melilite-type Sr2CdGe2OS6: calculated and measured properties

Lattice constant a
- calculated, B3LYP: 9.819 Å
- calculated, HSE06: 9.685 Å
- calculated, r²SCAN: 9.665 Å
- calculated, r2SCAN0: 9.638 Å
- calculated, PBEsol: 9.59 Å
- calculated, PBE0: 9.679 Å
- calculated, LDA: 9.476 Å
- calculated, RPBE: 9.897 Å
- calculated, revPBE+D3: 9.587 Å
- calculated, MS2: 9.646 Å
- calculated, vdW-DF2: 9.908 Å
- calculated, HSEsol: 9.574 Å
- calculated, PBE: 9.753 Å
- calculated, PBE+D3: 9.617 Å
- expt.: 9.608 Å (tetragonal)
- expt.: 9.592 Å (tetragonal)

Density
- calculated, HSE06: 3.632 g/cm³
- expt.: 3.715 g/cm³ (tetragonal, X-ray density)
- expt.: 3.734 g/cm³ (tetragonal, X-ray density)
- expt.: 3.76 g/cm³ (tetragonal, X-ray density)

Band gap
- calculated, G₀W₀@HSE06, on the r2SCAN structure: 4.56 eV
- calculated, r²SCAN: 2.88 eV
- calculated, PBE: 2.26 eV
- calculated, r2SCAN's gap plus its shift to 300 K, by PBEsol's harmonic phonons, and in part a learned potential's expansion of a structure that it relaxed and DFT didn't, on the r2SCAN structure: 2.44 eV
- calculated, revPBE+D3: 2.45 eV
- calculated, TASK, on the r2SCAN structure: 3.74 eV
- calculated, CAM-B3LYP, on the r2SCAN structure: 6.43 eV
- calculated, vdW-DF2: 1.82 eV
- calculated, HSEsol: 3.60 eV
- calculated, an optimally tuned hybrid with spin-orbit coupling, on the r2SCAN structure: 4.50 eV
- calculated, rev-vdW-DF2: 2.24 eV
- calculated, PBE0: 4.31 eV
- calculated, AM05: 2.40 eV
- calculated, HSE06: 3.59 eV
- expt.: 2.95 eV (optical)
- expt.: 3.13 eV (powder, 295 K, diffuse reflectance)
- expt.: 3.62 eV (optical)